{"formula": "copper(II) selenate", "sg": "Pnma, No. 62", "case": "N incorporated on the O sublattice (N(O)) (1-fold site), substituted fraction x = 1/32", "xc": "HISS", "cell spin magnetic moment [μB]": 9, "largest local magnetic moment (spin contribution) [μB]": 0.850}
{"formula": "CdHg2STe2", "sg": "Cmc21", "xc": "HSE", "calculated E_g (direct) [eV]": 0.616}
{"formula": "tolovkite (IrSbS)", "sg": "P213", "xc": "GGA-PBEsol", "volume per atom [A^3/atom]": 18.2, "measured": "IrSbS (Pca21): volume 18.23 Å³/atom (diffraction)"}
{"formula": "YVO4", "sg": "I41/amd", "case": "H substituting for O, 1 in 24", "xc": "GGA-PBEsol", "lattice parameter along the a axis [Å]": 7.105, "cell length c [Å]": 6.253, "average distance from the dopant site to its nearest neighbor [Å]": 1.719, "change in average atomic volume [%]": 0.007}
{"formula": "TaW3Mo4", "sg": "Pmmm, No. 47", "case": "Re incorporated on the W sublattice (Re(W)) (site 2 of 2), substituted fraction x = 1/12", "xc": "r²SCAN", "lattice parameter along the a axis [Å]": 3.169, "lattice parameter b [Å]": 4.486, "cell length c [Å]": 8.968, "average nearest-neighbor distance at the 8-coordinate dopant site [Å]": 2.739, "change in average atomic volume [%]": -0.205}
{"formula": "Yb2MnS4", "sg": "I41/amd", "case": "P substituting for S, 1 in 16", "xc": "SCAN+rVV10", "remark": "4f moments left out", "N(E) within ~0.4 eV of E_F [states/eV per atom]": 0.131, "DOS spin polarization near E_F [%]": 95.00, "cell spin magnetic moment [μB]": 19, "largest local magnetic moment (spin contribution) [μB]": 4.353}
{"formula": "YTaN2O", "sg": "Pmc21, No. 26", "case": "neutral O vacancy (V(O)), 40-atom host supercell, chemical potentials taken from the elemental phases", "xc": "r2SCAN+rVV10", "ΔE_f [eV]": 5.68}
{"formula": "Si6CGe5", "sg": "P1, No. 1", "case": "neutral Ge vacancy (V(Ge)) (site 3 of 3), supercell size: 36 atoms", "xc": "r²SCAN", "average nearest-neighbor outward relaxation at the defect site [Å]": -0.582, "max. displacement of host atoms [Å]": 2.054}
{"formula": "Hf2ZrNbN4", "sg": "Pmm2, No. 25", "xc": "BLYP", "N(E) within ~0.4 eV of E_F [states/eV per atom]": 0.333}
{"formula": "Sc5RuAu4", "sg": "P4/mmm, No. 123", "case": "Lu incorporated on the Sc sublattice (Lu(Sc)) (site 1 of 3), 5% Lu substitution", "xc": "HSE12", "remark": "doubtful: the k-mesh, or the interpolation on it, may be too coarse", "N(E) within ~0.4 eV of E_F [states/eV per atom]": 0.439}
{"formula": "HfTaN2", "sg": "P-3m1, No. 164", "xc": "r2SCAN+SOC", "calculated band gap [eV]": 0.00}
{"formula": "CaMoSiO5", "sg": "C2/c, No. 15", "case": "Al incorporated on the Si sublattice (Al(Si)), substituted fraction x = 1/4", "xc": "r²SCAN", "lattice parameter along the a axis [Å]": 6.660, "lattice parameter b [Å]": 8.826, "cell length c [Å]": 7.205, "average nearest-neighbor distance at the 4-coordinate dopant site [Å]": 1.754, "change in average atomic volume [%]": 0.138}
{"formula": "HfTa3WC5", "sg": "I4mm, No. 107", "case": "(110) slab, 6.7 Å thick layer", "xc": "HSE", "remark": "doubtful: it includes the strain energy of another functional's geometry", "surface energy [J/m^2]": 1.54}
{"formula": "MoTlOI4", "sg": "C2, No. 5", "case": "two-dimensional structure, 1 monolayer", "xc": "DFT-LDA", "remark": "not the ground state", "calculated band gap [eV]": 0.00}
{"formula": "mercuric selenide", "sg": "Pnma, No. 62", "xc": "HSE06+D3", "calculated band gap [eV]": 0.87, "measured": "HgSe (F-43m): band gap 0.0 eV (zero-gap material)"}
{"formula": "MgCdZn4O6", "sg": "P3, No. 143", "case": "Al incorporated on the Zn sublattice (Al(Zn)) (site 1 of 2), substituted fraction x = 1/12", "xc": "MACE-MPA-0 (machine-learned potential)", "substitutional energy [eV]": -3.20}
{"formula": "Zr3TiS8", "sg": "R-3m, No. 166", "xc": "HSE06+D3", "calculated E_g (direct) [eV]": 1.343}
{"formula": "CaAgTeF", "sg": "P4/nmm, No. 129", "xc": "r²SCAN", "volume per atom [A^3/atom]": 20.9}
{"formula": "Cu5In", "sg": "Cmmm, No. 65", "xc": "EV93", "N(E) within ~0.2 eV of E_F [states/eV per atom]": 0.315}
{"formula": "infinite-layer SrCuO2", "case": "Sc incorporated on the Sr sublattice (Sc(Sr)), substituted fraction x = 1/8", "xc": "HSE12s", "N(E) within ~0.4 eV of E_F [states/eV per atom]": 0.131}
{"formula": "InSbSnS", "sg": "R3m, No. 160", "case": "(11-20) slab, 9.5 Å thick layer", "xc": "DFT-LDA", "remark": "doubtful: it includes the strain energy of another functional's geometry", "surface energy [J/m^2]": 0.35}
{"formula": "BaHfSe3", "sg": "Cmcm, No. 63", "case": "(001) slab, 13.0 Å thick layer", "xc": "HISS", "calculated E_g (direct) [eV]": 2.027}
{"formula": "chromium(III) iodide", "sg": "P-31m, No. 162", "case": "neutral Cr vacancy (V(Cr)), supercell size: 24 atoms, chemical potential limit: Cr-rich", "xc": "MS1", "remark": "doubtful: it includes the strain energy of another functional's geometry", "ΔE_f [eV]": 4.33}
{"formula": "Sc4Pt3Ag", "sg": "R-3m, No. 166", "case": "Ta incorporated on the Sc sublattice (Ta(Sc)) (8-fold site), substituted fraction x = 1/16", "xc": "PET-OMat-S (machine-learned potential)", "substitutional energy [eV]": 1.65}